NaAsS2 (space group P21/c) by HSE06+D3 -> theoretical least direct gap 2.26 eV; vs experimental value: band gap 2.23 eV
orthorhombic lead chloride by PBE0 -> formation energy -1.25 eV/atom; vs experimental value: formation enthalpy -359 kJ/mol (standard enthalpy quoted from a thermochemical table)
Ga3Sc5 (space group P63/mcm) by vdW-DF3-opt2 -> lattice constant a 8.037 Å, lattice constant c 5.883 Å; vs experimental value: a = 8.067, c = 6.036 Å (Si3Mn5 type)
Hg3Bi2S2Cl8 (space group C2/m) by HSEsol -> theoretical band gap 3.99 eV; vs experimental value: band gap 3.26 eV (optical measurement)
zinc-blende ZnS (space group F-43m) by DFT-PBEsol -> electronic permittivity 6.09; vs experimental value: electronic permittivity 5.07 (zincblende)
antifluorite magnesium germanide (space group Fm-3m) by PBE+D3 -> theoretical least direct gap 1.21 eV; vs experimental value: smallest direct gap 1.64 eV (antifluorite, E0 transition at k = 0, tentative assignment, electroreflectance)
rock-salt calcium telluride (space group Fm-3m) by revPBE -> volume 33.8 Å³/atom; vs experimental value: volume 31.93 Å³/atom (diffraction)
zinc-blende aluminum nitride by DFT (r2SCAN) -> lattice constant a 4.370 Å; vs experimental value: a = 4.373 Å (zincblende)
orthorhombic tantalum(V) nitride by PBE0 (remark: the highest polar mode's) -> TO phonon at Γ 870 cm⁻¹
molybdenum tribromide (MoBr3) (space group Pmmn) by optB86b-vdW -> theoretical band gap 1.15 eV
AgGdGe (space group P-62m) by r²SCAN+D4 -> lattice constant a 7.162 Å, lattice constant c 4.227 Å; vs experimental value: a = 7.165, c = 4.234 Å (diffraction)
Ti2AlN (space group P63/mmc) by vdW-DF-cx -> volume 12.9 Å³/atom